Task: estimate the revTPSS result for monoclinic WO3 (P21/c) (+1.6% uniaxial strain along [001], other dimensions held) (remark: doubtful: a control may not isolate what it is meant to, or may not be quite as described).
Answer: hole mass (harmonic mean over directions) 1.566 m_e

Task: estimate the DFT-LDA result for H4NF (P63mc) (+1% biaxial strain in the (0001) plane) (remark: doubtful).
Answer: hole mass (harmonic mean over directions) 5.495 m_e

Task: estimate the TPSS result for ordered Sn0.3Si0.7 (R3m) ((0001) in-plane biaxial strain of -0.75%).
Answer: density of states within about 0.2 eV of the Fermi level 0.058 states/eV per atom

Q: What does GGA-PBEsol give for boron arsenate (BAsO4) (I-4) (at the lattice parameters of BPO4)?
A: The computed smallest direct gap is 4.771 eV.

Task: estimate the PET-OMat-S (machine-learned potential) result for ZnNi3O4 (R-3m) ((0001) in-plane biaxial strain of -2%).
Answer: energy relative to the unstrained cell 7.238 meV/atom and mean in-plane stress, positive in tension -6.295 GPa

Task: estimate the MS2 result for HfS2 (Pca21) (remark: doubtful: it includes the strain energy of another functional's geometry).
Answer: energy relative to the P42/nmc structure -150.1 meV/atom

Q: What does GGA-PBEsol give for MgCdSSe (P3m1)?
A: The static dielectric constant is 8.3.

Task: estimate the GGA-PBEsol result for ordered Zr0.5Ti0.5N (P2/m) (+2.4% uniaxial strain parallel to [001]).
Answer: lattice constant a 5.348 Å, lattice constant b 3.081 Å, lattice constant c 10.55 Å, density 6.484 g/cm³, mean distance to the nearest neighbour 2.171 Å and shortest distance from Ti to its first shell of neighbours 2.118 Å

Task: estimate the GGA-PBE result for ordered Ge1.5Si1.5N4 (R3) ((10-10) in-plane biaxial strain of -1.2%).
Answer: lattice constant c 5.726 Å, density 4.688 g/cm³, mean distance to the nearest neighbour 1.766 Å, shortest distance from Ge to its first shell of neighbours 1.815 Å, longest distance from Ge to its first shell of neighbours 1.865 Å and strain normal to the (10-10) plane 0.810 %

Task: estimate the GGA-PBE result for α-diplatinum silicide.
Answer: volume 15.9 Å³ per atom
In the lab, Pt2Si (I4/mmm) shows a volume of 15.49 Å³/atom (diffraction).

Q: What does vdW-DF-cx give for GeBi2Sb2I2 (R-3m) ((0001) in-plane biaxial strain of -2.4%)?
A: The computed smallest direct gap is 0.158 eV.

Task: estimate the PET-MAD-S 1.6 (machine-learned potential) result for SrCd2As2 (P-3m1) (+1% uniaxial strain parallel to [1-100]).
Answer: lowest optical phonon at the zone centre (negative if imaginary) 60.94 cm⁻¹

Q: What does GGA-PBE give for GeSi2C3 (P63mc) (-2.4% biaxial strain in the (11-20) plane, other dimensions held)?
A: The electron effective mass is 0.41 electron masses.

Task: estimate the PBE+D3(BJ) result for ordered W0.75Mo0.25S2 (Pmm2).
Answer: lattice constant a 3.153 Å, lattice constant b 12.13 Å, lattice constant c 5.462 Å, density 7.186 g/cm³, mean distance to the nearest neighbour 2.405 Å and shortest distance from W to its first shell of neighbours 2.400 Å

Task: estimate the GGA-PBE result for Cu2CdZnO4 (Cm).
Answer: largest spin moment on one atom 0.393 μB

Q: What does revPBE give for InGa4AlN6 (P3m1) (-1% uniaxial strain parallel to [0001])?
A: The electron effective mass is 0.18 electron masses.